Computed values

compound	symmetry	case	functional	remark	result	expt.
In4Sb3P	P-43m	-	r²SCAN	-	volume 32.6 Å³ per atom	-
Ta2PSbS2	Cm	+0.75% shear strain between [010] and [100]	PET-OMAD-S (machine-learned potential)	-	energy relative to the unstrained cell 0.275 meV/atom; shear stress 0.576 GPa	-
MgZn3O4	I-42m	+3% biaxial strain in the (100) plane	PBE+D3(BJ)	-	calculated band gap 1.12 eV	MgZn3O4 (alloy, P63mc): band gap 3.83 eV (film, optical absorption)
galena (lead sulfide)	-	+3.6% uniaxial strain along [111], other dimensions held	SCAN	-	energy relative to the unstrained cell 8.354 meV/atom; uniaxial stress, positive in tension 2.994 GPa	-
RbLiNb2O6	R32	on the lattice of KLiNb2O6	PBE	-	mean distance to the nearest neighbour 2.094 Å; mean distance from the Rb site to its 12 nearest neighbours 2.807 Å	-
rock-salt sodium bromide	-	at 1.5 GPa	PBEsol	-	hole mass (harmonic mean over directions) 0.896 m_e	-
Ag3Zn3Ge2	Pmm2	+2.4% biaxial strain in the (001) plane	PET-OMAD-S (machine-learned potential)	-	volume 16.4 Å³ per atom	-
Zn8S5Se3	P3m1	-2% biaxial strain in the (0001) plane	r²SCAN	-	lattice constant a 3.802 Å; lattice constant c 25.74 Å; density 4.743 g/cm³; mean distance to the nearest neighbour 2.343 Å; shortest distance from Zn to its first shell of neighbours 2.316 Å; longest distance from Zn to its first shell of neighbours 2.448 Å	-
BeZnSeTe	P3m1	-	PBE	without LO-TO splitting	highest zone-center phonon 451 cm⁻¹	-
KScAlTaO6	P4mm	-	MACE-MPA-0 (machine-learned potential)	-	formation energy -2.89 eV per atom	-
TiTaWVC2	Pm	+2.25% uniaxial strain along [100], other dimensions held	PBE	-	calculated band gap 0.00 eV	-
KYTiTaO6	P4mm	-	PBE+D3(BJ)	-	volume 12.4 Å³ per atom	-